Computed values

r2SCAN+rVV10 run on VAu7 [#225] finished: mean atomic volume = 17.1 Å³ per atom
r2SCAN meta-GGA run on Sr2(O2)F2 [#12] finished: mean atomic volume = 15.5 Å³ per atom
HSE06 hybrid DFT run on Ca2FeMoO6 [P21/c] finished: mean atomic volume = 11.4 Å³ per atom; vs experimental value: volume = 11.52 Å³/atom (diffraction)
r2SCAN+rVV10 run on SrCaSi [Pnma] finished: mean atomic volume = 29.9 Å³ per atom; vs experimental value: volume = 30.63 Å³/atom (diffraction)
r2SCAN+rVV10 run on SrAlSiN3 [#31] finished: mean atomic volume = 12.1 Å³ per atom
r2SCAN meta-GGA run on LiGdTe2 [#156] finished: mean atomic volume = 32.3 Å³ per atom
r2SCAN meta-GGA run on Cu7TlP16 [P1] finished: mean atomic volume = 17.6 Å³ per atom
DFT (PBEsol) run on Zr2TiC3 [#164] finished: mean atomic volume = 11.8 Å³ per atom